Simulation summary

Formula & Space group & Case & Functional & Remark & Result & observed \\
\hline
tetragonal Al$_{3}$SbAs$_{2}$ & I$\bar{4}$m2, no. 119 & - & GW (G0W0 from PBE) & - & calculated bandgap 1.77 eV & - \\
monoclinic InGaAs$_{2}$ & Cm, no. 8 & -2.4% uniaxial strain along [100] & PBE & doubtful: the gap is so narrow that the bands may be crossed or inverted & calculated bandgap 0.06 eV & unstrained Ga0.5In0.5As (alloy, F-43m): band gap 0.75 eV \\
B4 MgO & - & at 1.5 GPa & rigid-ion Morse (force field) & - & average volume per atom 11.2 A^3/atom & MgO (Fm-3m) at ambient pressure: volume 9.34 Å³/atom (diffraction) \\
Li2RhGaO4 & P-3m1 & - & HSE06 & - & calculated smallest valence-to-conduction band gap at the same k-point 2.557 eV & - \\
CSiO4 & C2221 & - & PBEsol & - & theoretical density 2.825 g cm⁻³; mean distance to the closest neighbouring atom 1.426 angstrom; lattice constant a 6.263 angstrom; unit-cell parameter b 6.266 angstrom; cell parameter along the c axis 6.237 angstrom; ⟨d⟩ from the C site to its 4 NNs 1.386 angstrom & - \\
K4SnS4 & P-43m & - & PET-MAD-S 1.6 (machine-learned potential) & - & polycrystalline shear modulus in the Voigt-Reuss-Hill approximation 11.22 GPa; Hill-averaged Young's modulus 28.32 GPa; C$_{11}$ 39.66 GPa; C$_{12}$ 9.93 GPa; C$_{44}$ 9.29 GPa; Poisson's ratio from the Hill-averaged bulk and shear moduli 0.262 & - \\
monoclinic CoZnSe$_{2}$ & Cm, no. 8 & - & LDA & - & density of states within about 0.4 eV of the Fermi energy 0.806 states/eV per atom; maximum atom-resolved spin moment 1.615 μ_B & - \\
zinc blende InAs & F$\bar{4}$3m, no. 216 & +6.75% shear strain between [001] and [110] & PBE+D3(BJ) & - & min. optical phonon freq. at Γ (imag. as negative) 205.5 cm^-1 & - \\
zinc blende CdTe & - & +0.8% uniaxial strain along [001] & r2SCAN & - & average volume per atom 35.3 A^3/atom & unstrained CdTe (F-43m): volume 34.01 Å³/atom (diffraction) \\
Sb$_{2}$Se$_{2}$Te & - & freestanding sheet, +3% biaxial strain in its plane & LAK & doubtful & CBM depth below vacuum 5.24 eV & - \\
cubic ZrVF$_{6}$ & Fm$\bar{3}$m, no. 225 & - & PBE+U & - & maximum atom-resolved spin moment 2.636 μ_B & - \\
cubic La$_{3}$AlC & Pm$\bar{3}$m, no. 221 & - & PBEsol & - & average volume per atom 27.5 A^3/atom & - \\
monoclinic Ga$_{4}$TeSe$_{3}$ & P2/m, no. 10 & +1.5% biaxial strain in the (001) plane & PBE+D3(BJ) & - & calculated smallest valence-to-conduction band gap at the same k-point 0.293 eV & - \\
orthorhombic TiSiO$_{4}$ & Cmmm, no. 65 & on the lattice of SiGeO4 & PBEsol & - & calculated bandgap 1.06 eV & - \\
tetragonal BaTiO3 & P4mm & +2% biaxial strain in the (110) plane & GW (G0W0 from PBE) & - & calculated smallest valence-to-conduction band gap at the same k-point 3.636 eV & unstrained BaTiO3 (tetragonal, P4mm): smallest direct gap 3.05 eV (single crystal, 298 K, from k^2 extrapolation, optical absorption edge) \\
Cd3ZnSe4 & Pm & +1.6% uniaxial strain along [100] & PBEsol & - & calculated smallest valence-to-conduction band gap at the same k-point 0.525 eV & - \\